r2SCAN0 predicts that CrB-type ScSi has a lattice parameter along the a axis of 3.984 angstrom, a cell length b of 9.870 angstrom and a unit-cell edge length c of 3.645 angstrom. Experiment gives ScSi (Cmcm) a = 3.988, b = 9.882, c = 3.659 Å (powder, experimental cell quoted from ICSD 42946, on the paper's own axes).
r2SCAN predicts that YMnO3 (space group P63cm) has a lattice parameter along the a axis of 6.116 angstrom and a unit-cell edge length c of 11.442 angstrom. In the lab, YMnO3 (P63cm) shows a = 6.142, c = 11.401 Å (hexagonal ferroelectric, 293 K, powder neutron diffraction).
PBE+D3 predicts that Li4GeS4 (space group Pnma) has a lattice parameter along the a axis of 13.858 angstrom, a cell length b of 7.610 angstrom and a unit-cell edge length c of 6.050 angstrom. Experimentally, it has a = 14.034, b = 7.755, c = 6.15 Å (diffraction, on the paper's own axes).
r2SCAN predicts that ScCl3 (space group R-3) has a lattice parameter along the a axis of 6.412 angstrom and a unit-cell edge length c of 18.324 angstrom. In experiments on ScCl3 (R-3), a = 6.39, c = 17.82 Å (DO5).
SCAN gives rock-salt NaF (space group Fm-3m) a lattice parameter along the a axis of 4.543 angstrom. Measurements on NaF (Fm-3m) find a = 4.615 Å (rock salt, X-ray diffraction).
AM05 predicts that NaBrO3 (space group P213, No. 198) has a lattice parameter along the a axis of 6.789 angstrom. Experimentally, it has a = 6.72 Å (G0_1 (NaClO3 type), diffraction).
vdW-DF-cx predicts that C14 HfAl2 (space group P63/mmc) has a lattice parameter along the a axis of 5.223 angstrom and a unit-cell edge length c of 8.647 angstrom. Measurements on it find a = 5.25, c = 8.68 Å.
r2SCAN-L gives Hg3Tl2S4 (space group C2/c, No. 15) a lattice parameter along the a axis of 11.852 angstrom, a cell length b of 6.776 angstrom, a unit-cell edge length c of 13.427 angstrom and a β angle of 113.55 °.
vdW-DF3-opt2 predicts that Ni12LaB6 (space group Cmc21, No. 36) has a lattice parameter along the a axis of 9.563 angstrom, a cell length b of 7.372 angstrom and a unit-cell edge length c of 11.031 angstrom. Measurements on Ni12LaB6 (Cmc21) find a = 9.598, b = 7.414, c = 11.075 Å (diffraction, on the paper's own axes).
PBE gives ilmenite BiNaO3 a lattice parameter along the a axis of 5.672 angstrom and a unit-cell edge length c of 16.301 angstrom. Experiment gives it a = 5.56, c = 16.02 Å (diffraction).
revPBE predicts that α-SbO2 has a lattice parameter along the a axis of 5.616 angstrom, a cell length b of 4.951 angstrom and a unit-cell edge length c of 12.071 angstrom. In experiments on SbO2 (Pna21), a = 5.434, b = 4.809, c = 11.779 Å (single crystal, single-crystal X-ray diffraction, on the paper's own axes).
revTPSS gives delta-Y2S3 a lattice parameter along the a axis of 10.218 angstrom, a cell length b of 4.022 angstrom, a unit-cell edge length c of 17.596 angstrom and a β angle of 98.70 °.
optB88-vdW gives cubic Laves phase Fe2Gd a lattice parameter along the a axis of 7.254 angstrom. Experimentally, Fe2Gd (Fd-3m) has a = 7.394 Å (MgCu2 type).
PBE predicts that C15 Ir2Sc has a lattice parameter along the a axis of 7.402 angstrom. Measurements on it find a = 7.347 Å (C15).
B3LYP gives Ta2MgBa3O9 (space group P-3m1, No. 164) a lattice parameter along the a axis of 5.831 angstrom and a unit-cell edge length c of 7.166 angstrom. Experimentally, it has a = 5.782, c = 7.067 Å (trigonal).
LAK predicts that B2 AlRu (space group Pm-3m, No. 221) has a lattice parameter along the a axis of 3.006 angstrom. When it is measured, a = 2.992 Å (quoted from Fleischer et al.).
PBE gives scacchite (MnCl2) a lattice parameter along the a axis of 3.700 angstrom and a unit-cell edge length c of 20.058 angstrom. Experimentally, it has a = 3.711, c = 17.59 Å (scacchite, 298 K, X-ray diffraction).
HSE06 predicts that γ-Ge3N4 (space group Fd-3m) has a lattice parameter along the a axis of 8.191 angstrom. In the lab, Ge3N4 (Fd-3m) shows a = 8.213 Å (powder, X-ray diffraction).
r2SCAN+rVV10 predicts that Ga2MgS4 (space group C2/c, No. 15) has a lattice parameter along the a axis of 12.732 angstrom, a cell length b of 22.542 angstrom, a unit-cell edge length c of 6.387 angstrom and a β angle of 108.67 °.
LDA gives B2 RhAl (space group Pm-3m) a lattice parameter along the a axis of 2.949 angstrom. In the lab, RhAl (Pm-3m) shows a = 2.981 Å (B2).
HSE06+D3 predicts that L12 Ni3Si has a lattice parameter along the a axis of 3.415 angstrom. In the lab, it shows a = 3.5 Å (L1_2).
r2SCAN predicts that antifluorite Rb2O (space group Fm-3m, No. 225) has a lattice parameter along the a axis of 6.786 angstrom. As measured, it has a = 6.742 Å (cubic).
HSE06 gives NbCuK2S4 (space group Fddd, No. 70) a lattice parameter along the a axis of 5.580 angstrom, a cell length b of 13.349 angstrom and a unit-cell edge length c of 23.421 angstrom. In experiments on NbCuK2S4 (Fddd), a = 5.585, b = 13.132, c = 23.126 Å (diffraction, on the paper's own axes).
r2SCANh gives TiAl3-type Pt3V a lattice parameter along the a axis of 3.846 angstrom and a unit-cell edge length c of 7.940 angstrom. In experiments on it, a = 3.839 Å (X-ray powder diffraction).
BLYP gives CaCu5-type Ni5La (space group P6/mmm, No. 191) a lattice parameter along the a axis of 5.099 angstrom and a unit-cell edge length c of 4.042 angstrom. As measured, it has a = 5.014, c = 3.983 Å (CaCu5 type).
revPBE+D3 gives Bi4Pb7Se13 (space group C2/m, No. 12) (remark: D3 may have made this false) a lattice parameter along the a axis of 14.051 angstrom, a cell length b of 4.235 angstrom, a unit-cell edge length c of 23.695 angstrom and a β angle of 97.40 °. When Bi4Pb7Se13 (C2/m) is measured, a = 13.991, b = 4.262, c = 23.432 Å (300 K, on the paper's own axes).
BEEF-vdW predicts that Os2RbO6 (space group Fd-3m, No. 227) has a lattice parameter along the a axis of 10.244 angstrom. In experiments on it, a = 10.12 Å (beta-pyrochlore).
rev-vdW-DF2 predicts that hexagonal NbB2 has a lattice parameter along the a axis of 3.103 angstrom and a unit-cell edge length c of 3.324 angstrom. Experimentally, NbB2 (P6/mmm) has a = 3.086 Å (hexagonal).
revPBE+D3 predicts that zircon-type VLuO4 has a lattice parameter along the a axis of 7.045 angstrom and a unit-cell edge length c of 6.249 angstrom. When it is measured, a = 7, c = 6.21 Å (ZrSiO4 type).
BLYP predicts that α-Sn (space group Fd-3m, No. 227) has a lattice parameter along the a axis of 6.810 angstrom. In experiments on Sn (Fd-3m), a = 6.49 Å (293 K, semiconducting tin).
PBEsol predicts that zinc-blende BeS (space group F-43m) has a lattice parameter along the a axis of 4.838 angstrom. Measurements on BeS (F-43m) find a = 4.86 Å (sphalerite, powder).
optB86b-vdW gives graphite (C) (space group P63/mmc) a lattice parameter along the a axis of 2.467 angstrom and a unit-cell edge length c of 6.640 angstrom. In the lab, it shows a = 2.461, c = 6.708 Å (graphite, 288 K, X-ray diffraction).